According to DFT (r2SCAN), As1 Nb3 P3 Ta1 (Cm) has a unit cell dimension a of 11.99 Å, a cell parameter along the b axis of 3.357 Å and a lattice parameter c of 6.754 Å.

Experiment gives Cu2ZnGeSe4 (I-4) a = 5.603, c = 11.045 Å (kesterite). At the DFT (LDA) level, kesterite Cu<sub>2</sub>ZnGeSe<sub>4</sub> shows a unit cell dimension a of 5.499 Å and a lattice parameter c of 10.95 Å.

According to DFT-PBEsol, Ge substituting for Si in YSi2 (P6/mmm) (12.5% Ge) has a unit cell dimension a of 4.111 Å, a lattice parameter c of 3.872 Å, a mean dopant-site bond length (CN = 3) of 2.433 Å and a lattice volume change on a per-atom basis of 1.417 %.

According to PBE+D3(BJ), Mo1 O4 W1 (P-6m2) has a unit cell dimension a of 2.818 Å and a lattice parameter c of 10.02 Å.